crystal	symmetry	case	theory	remark	cell volume per atom [Å³/atom]	lab value
RuGe	Pm$\bar{3}$m, no. 221	-	PBE	-	14.2	-
palladium dichloride	C2/m, no. 12	-	vdW-DF2	doubtful: it relaxed to a cell whose proportions differ from the given one's by over 8%	26.1	PdCl2 (Pnnm): volume = 23.33 Å³/atom (diffraction)
CrZrCSi	R3m, no. 160	-	PBEsol	-	13.1	-
ordered CsBa$_{1.5}$Sr$_{1.5}$	R3m, no. 160	+2% [0001] uniaxial strain	PBE	-	68.1	-
Al$_2$Cu$_2$Co	R3m, no. 160	-	PET-OMat-S (machine-learned potential)	-	13.0	-
HfZrN2	P4/nmm	+1% biaxial strain in the (001) plane	SevenNet-0 (machine-learned potential)	-	12.1	-
Au$_3$Pd$_2$Pt$_2$Rh	P2/m, no. 10	-	PBE	-	16.2	-
BaCrKO3	No. 64	-	PBE+U	-	18.7	-
Ni$_2$CoSi$_6$	P$\bar{3}$m1, no. 164	-	GFN1-xTB (tight binding)	-	14.4	-
ZrTiN2	P4/mmm	-1.6% biaxial strain in the (001) plane	PBEsol	-	10.4	-
wurtzite aluminium nitride	P6$_3$mc, no. 186	+2% [11$\bar{2}$0] uniaxial strain	PET-MAD-S 1.6 (machine-learned potential)	-	10.5	unstrained AlN (P63mc): volume = 10.43 Å³/atom (diffraction)
carobbiite (potassium fluoride)	-	-	PBEsol	-	18.7	volume = 19.11 Å³/atom (diffraction)
alpha-Pd$_3$Nb	-	-	MACE-MPA-0 (machine-learned potential)	-	15.7	volume = 14.90 Å³/atom (diffraction)
Cd$_4$Sc	I4/m, no. 87	-1% [001] uniaxial strain	MACE-MPA-0 (machine-learned potential)	-	22.0	-
Zn$_2$PdAu	Fm$\bar{3}$m, no. 225	-	PBE	-	15.3	-
NiPdPtFe	R3m, no. 160	+1% isotropic strain within the (10$\bar{1}$0) plane	PBEsol	-	13.2	-
SnTiSr$_2$O$_6$	P4/mmm, no. 123	at p = 4 GPa	rigid-ion Morse (force field)	-	12.5	-
VMnP$_2$	Pmn2$_1$, no. 31	-2% [100] uniaxial strain	AM05	-	11.9	-
CuAu-ordered Ga$_{0.5}$Al$_{0.5}$N	P$\bar{4}$m2, no. 115	-	PBEsol+D3(BJ)	-	10.8	-
Na$_6$CO	P$\bar{6}$m2, no. 187	-	PBE	-	18.5	-
R-niobia	-	-2% isotropic strain within the (001) plane	LDA	-	13.3	unstrained Nb2O5 (C2/m): volume = 14.64 Å³/atom (diffraction)
C14 Laves phase Fe$_2$Nb	-	+1% isotropic strain within the (0001) plane	MEAM (force field)	-	13.8	-
hcp elemental silver	-	-2% isotropic strain within the (0001) plane	PET-OMat-S (machine-learned potential)	-	17.5	unstrained Ag (P63/mmc): volume = 17.81 Å³/atom (diffraction)
InAgRb$_2$Br$_6$	Fm$\bar{3}$m, no. 225	-1.2% isotropic strain within the (001) plane	PBEsol	-	31.5	-